Calculated properties

potassium orthotungstate [C2/m, no. 12] by PBEsol → formation energy from the elements -2.2 eV/atom [experimental value: formation enthalpy -1581 kJ/mol]
Cs1 Cu2 I3 [Cmcm, no. 63] by PBE0 → formation energy from the elements -0.8 eV/atom
orthoferrite SmFeO3 [Pnma] by PBE+U → formation energy from the elements -2.7 eV/atom [experimental value: formation enthalpy -1367 kJ/mol (compiled experimental thermochemistry)]
CaMg2Bi2 [P-3m1] by optB88-vdW → formation energy from the elements -0.6 eV/atom
potassium tetrahydridoborate [P4₂/nmc, no. 137] by r²SCAN → formation energy from the elements -0.5 eV/atom [experimental value: KBH4 (Fm-3m): formation enthalpy -227.4 kJ/mol (298 K)]
zinc telluride [F-43m, no. 216] by AM05 → formation energy from the elements -0.4 eV/atom [experimental value: formation enthalpy -120.5 kJ/mol (zincblende, 298 K)]
tetragonal CsO2 [I4/mmm] by HSE06 → formation energy from the elements -0.8 eV/atom [experimental value: formation enthalpy -278 kJ/mol (tetragonal)]
Mo4 O15 Y2 [P2₁/c, no. 14] by RPBE → formation energy from the elements -2.4 eV/atom
Cu2ZnSiS4 [Pmn21] by r2SCAN-L → formation energy from the elements -0.6 eV/atom
vanadium trichloride [R-3, no. 148] by r2SCAN+D4 → formation energy from the elements -1.7 eV/atom [experimental value: formation enthalpy -580.7 kJ/mol (298 K)]
α-nitrate of potash [Pnma, no. 62] by BLYP → formation energy from the elements -0.9 eV/atom [experimental value: formation enthalpy -1.0213 eV/atom (niter, 298 K)]
caesium silver bismuth bromide [Fm-3m, no. 225] by SCAN → formation energy from the elements -1.2 eV/atom